Computed values

PBE+D3(BJ) predicts that Al4TeSeS2 in P3m1 (-1.5% uniaxial strain along [1-100]) has a mean atomic volume of 24.0 A^3/atom.
r²SCAN+D3(BJ) gives HfZrCl8 in P2 (+1.5% biaxial strain in the (001) plane) a d_max from Hf to its first coordination shell of 2.637 Å and a relative change in the (001) interplanar spacing of -0.561 %.
LDA gives Al2AsSb in P-4m2 a transverse sound velocity vt of the polycrystalline aggregate of 2.914 km s⁻¹ and a ΘD (elastic) of 329.0 K.
PET-OMAD-S (machine-learned potential) gives AgAlSeTe in Cc (-1.2% biaxial strain in the (001) plane) a strain energy per atom of 1.143 meV/atom and an average in-plane stress (σxx + σyy)/2 (tensile > 0) of -0.577 GPa.
r²SCAN predicts that TiTa in Cmmm (remark: doubtful: it includes the strain energy of another functional's geometry) has an E − E(P-6m2) of -80.92 meV/atom.
PET-MAD-S 1.6 (machine-learned potential) gives fluorite-type CoSi2 (remark: without LO-TO splitting) a highest Γ-point phonon frequency of 306 cm⁻¹.
LDA predicts that TiSi4C5 in R3m (at 2 GPa) has a mean atomic volume of 10.6 A^3/atom.
LDA gives a sheet of BiAsSeTe2 a computed lowest direct bandgap of 0.839 eV.
GGA-PBE gives NiSi in Pmmn (at 12 GPa) a lowest ω_opt(Γ) (< 0 if imaginary) of 188.9 cm⁻¹.
rSCAN predicts that AuCu2Sn in P-6m2 has a computed electronic band gap of 0.00 eV.
optB86b-vdW predicts that MoGeHf in I4mm has a ΔEf of -0.31 eV atom⁻¹.
GGA-PBE predicts that LiF2H in R-3m (+1% biaxial strain in the (0001) plane) has a strain energy per atom of -0.006 meV/atom and an average in-plane stress (σxx + σyy)/2 (tensile > 0) of 0.786 GPa.
GGA-PBE gives Sc5Ni4Si2P4 in Immm a net magnetic moment μ of 0.04 μ_B/atom.
GGA-PBEsol gives BaSrTi2O6 in Fm-3m (-3% uniaxial strain along [111]) (remark: without LO-TO splitting) a highest Γ-point phonon frequency of 807 cm⁻¹.
GGA-PBE gives ZnLa2TiO6 in R-3 (remark: without LO-TO splitting) a highest Γ-point phonon frequency of 682 cm⁻¹.
GGA-PBEsol gives Zr5C2N3 in R-3m (on the lattice of Nb5C2N3) (remark: doubtful) a N(E) within ~0.2 eV of EF of 0.224 states/eV per atom.
PBE+D3(BJ) predicts that Mo2Se3Te in P3m1 (+1.2% biaxial strain in the (0001) plane) has a computed electronic band gap of 0.27 eV. Experiment gives Mo2Se3Te (alloy, P63/mmc) an optical gap of 1.42 eV (1 layer, photoluminescence peak).
LDA predicts that CaF2-type NiSi2 has a lowest ω_opt(Γ) (< 0 if imaginary) of 314.1 cm⁻¹.
GGA-PBEsol predicts that Mn3Fe5 in Im-3m has a net magnetic moment μ of 1.70 μ_B/atom.
GGA-PBEsol predicts that CrS2 in Pa-3 has a mean atomic volume of 14.8 A^3/atom.
GGA-PBEsol predicts that SrAl2ZrO6 in R32 (remark: doubtful) has a direction-averaged hole mass mh (harmonic mean) of 1.926 mₑ.
r²SCAN gives ramsdellite MnO2 in Pnma (+3% biaxial strain in the (001) plane) a net magnetic moment μ of 0.00 μ_B/atom.
HSE06@PBE predicts that wurtzite CdSe has a computed electronic band gap of 1.46 eV. In experiments on it, the band gap is 1.7 eV (hexagonal).
GGA-PBEsol predicts that InGa2P3 in P63mc has a ΘD (elastic) of 369.5 K.
PET-MAD-S 1.6 (machine-learned potential) gives hexagonal close-packed Li (+2% uniaxial strain along [11-20], other dimensions held) (remark: without LO-TO splitting) a highest Γ-point phonon frequency of 297 cm⁻¹.
GGA-PBEsol predicts that a 2D slab of Ni2PClBr2 (-1.5% uniaxial strain in its plane, at right angles to a shortest lattice vector) has an a of 3.451 Å, a unit cell dimension b of 4.581 Å, a mean distance to the closest neighbouring atom of 2.318 Å, a thickness d from the bottommost to the topmost atom of 5.256 Å, a min. Br–1NN distance of 2.380 Å and a d_max from Br to its first coordination shell of 2.406 Å.
MACE-MPA-0+D3(BJ) (machine-learned potential) gives β-AgI a lowest ω_opt(Γ) (< 0 if imaginary) of 15.90 cm⁻¹.
PBE+D3(BJ) predicts that W4S5Te3 in P3m1 (+2% uniaxial strain along [1-100]) has a computed electronic band gap of 0.00 eV.
MACE-MPA-0 (machine-learned potential) gives CaSnMoO6 in P312 (remark: without LO-TO splitting) a highest Γ-point phonon frequency of 720 cm⁻¹.
GGA-PBEsol gives HfTi2Nb3N6 in C2/m (+1% uniaxial strain along [001]) a N(E) within ~0.4 eV of EF of 0.422 states/eV per atom, a strain energy per atom of 1.161 meV/atom and a σ (uniaxial, tension positive) of 3.671 GPa.
GGA-PBE predicts that Ga2Al2Sb3As in R3m has a B0 of 49 GPa.
PET-OMat-S (machine-learned potential) predicts that SnSi5C6 in P3m1 has an isotropic shear modulus μ (Hill approximation) of 151.4 GPa, an E_Hill of 355.9 GPa, a C11 of 394.1 GPa, a C12 of 85.51 GPa, a C13 of 54.32 GPa and a C33 of 471.0 GPa.